Calculated properties

G₀W₀@r2SCAN gives ZrNa2I6 (space group R-3) a calculated G0W0 band gap of 3.57 eV.
G₀W₀@r2SCAN gives Ba3SiO5 (space group I4/mcm) a calculated G0W0 band gap of 5.69 eV.
G₀W₀@r2SCAN predicts that Ruddlesden-Popper SnBa2O4 (space group I4/mmm) has a calculated G0W0 band gap of 4.80 eV.
G₀W₀@r2SCAN predicts that AlLuO3 perovskite has a calculated G0W0 band gap of 8.84 eV.
G₀W₀@r2SCAN predicts that GaYSe3 (space group Cmc21) has a calculated G0W0 band gap of 2.61 eV.
In experiments on Al4SrO7 (C2/c), the optical gap is 5.11 eV (powder, doped with 15% Dy3+, combustion synthesis, UV absorption). G₀W₀@r2SCAN predicts that Al4SrO7 (space group C2/c) has a calculated G0W0 band gap of 7.01 eV.
G₀W₀@r2SCAN gives KC4ON3H2 (space group P21/c) a calculated G0W0 band gap of 7.05 eV.
G₀W₀@r2SCAN predicts that ZnBa2Si2O7 (space group C2/c) has a calculated G0W0 band gap of 7.11 eV.
G₀W₀@r2SCAN predicts that LaAsO3 (space group P21/m) has a calculated G0W0 band gap of 4.88 eV.
Measurements on SrZn2P2 (P-3m1) find a band gap of 1.7 eV (powder, diffuse reflectance). G₀W₀@r2SCAN predicts that SrZn2P2 (space group P-3m1) has a calculated G0W0 band gap of 1.66 eV.
G₀W₀@r2SCAN gives Sn2O3 (space group P21/c) a calculated G0W0 band gap of 3.07 eV.
G₀W₀@r2SCAN gives chalcopyrite MgSnAs2 (space group I-42d) (against: GaAs) a calculated G0W0 band gap of 1.36 eV.
G₀W₀@r2SCAN gives Pb4GeTe5 (space group R-3m) a calculated G0W0 band gap of 1.07 eV.
When SnS2 (P-3m1) is measured, the band gap is 2.22 eV (CdI2 type, single crystal, 300 K, indirect, allowed transitions, optical absorption). G₀W₀@r2SCAN gives 2H-SnS2 (space group P-3m1) a calculated G0W0 band gap of 2.30 eV.
G₀W₀@r2SCAN gives CdAlSbTe (space group Pmn21) (against: water) a calculated G0W0 band gap of 1.93 eV.
G₀W₀@r2SCAN predicts that MgEr2Se4 (space group Pnma) (against: water) (remark: 4f levels left out) has a calculated G0W0 band gap of 3.68 eV.